DFT results

Compound; Space group; System; Functional; Result; measured
TiNi2P2 (titanium nickel phosphide); P-3m1, trigonal; -; r²SCAN; "largest atomic moment 0.13 μB; magnetisation 0.06 T; size of the spin polarisation at Fermi level 0.0 %"; -
CsTlF2 (cesium thallium fluoride); P21/m, monoclinic; -; r2SCAN+rVV10; formation energy -2.38 eV per atom; -
Cu_(1−x)Zr_x (x = 0.41%) with 30 nm crystallites and Σ5(310) grain boundaries; -; -; PBE segregation energy in McLean's isotherm; solute left in the grains 0.027 at%; -
SnO (tin oxide); P213, cubic; -; r²SCAN; volume 18.1 Å³ per atom; SnO (P4/nmm): volume 17.48 Å³/atom (diffraction)
RhOF; P213, cubic; -; r²SCAN; formation energy -1.24 eV per atom; -
CsCl-type LiAl; -; (110) face; r2SCAN+rVV10; surface energy 0.70 J/m²; -
LiUTe2; P-3m1; -; r2SCAN+rVV10; "elongation of the equilibrium shape 1; flatness of the equilibrium shape 1.4; mean surface energy of the equilibrium shape 0.57 J/m²; formation energy of a 5 nm particle -0.969 eV per atom; share of the equilibrium shape on {0001} 14 %"; -
Gd2Pt6Cu2B (gadolinium platinum copper boride); Amm2, orthorhombic; -; r²SCAN; "density 14.93 g/cm³; energy above competing phases 19 meV/atom; cohesive energy 5.90 eV/atom; states at Fermi level 0.33 per eV per atom"; -
TiC electrode on a bilayer dielectric of 2.5-nm-thick HfO2 and 0.7-nm-thick SiO2 with 2 nitrogen atom(s) in the oxygen plane and 4 gallium atom(s) in the contact plane; -; -; PBEsol rigid separation; work of separation 4.14 J/m²; -
stack of Ag3Cu on iridium on gold (111) at 190 °C under a strain of −0.2%; -; -; VASP (RPBE); "M-CO stretch of atop CO 398 cm⁻¹; C-O stretch of atop CO 2017 cm⁻¹"; -
LiBaAs; P-6m2; -; r2SCAN+rVV10; formation energy -1.15 eV per atom; -
Cu3TeI; P213, cubic; -; r2SCAN+rVV10; volume 23.4 Å³ per atom; -
Zr-Mo-Rh compound Zr2MoRh; Fm-3m, cubic; -; r2SCAN+rVV10; formation energy -0.45 eV per atom; -
KRhS2 (potassium rhodium sulfide); R-3m, rhombohedral; -; QSGW; least direct gap by QSGW 2.53 eV; -
Li2Si2O5; Ccc2, orthorhombic; -; r2SCAN+rVV10; "density 2.48 g/cm³; energy above competing phases 1 meV/atom; cohesive energy 5.87 eV/atom"; density 2.454 g/cm³ (orthorhombic)
CaAl2O4; P21/m; compare: structure; GGA-PBE; band gap in PBE 4.68 eV; -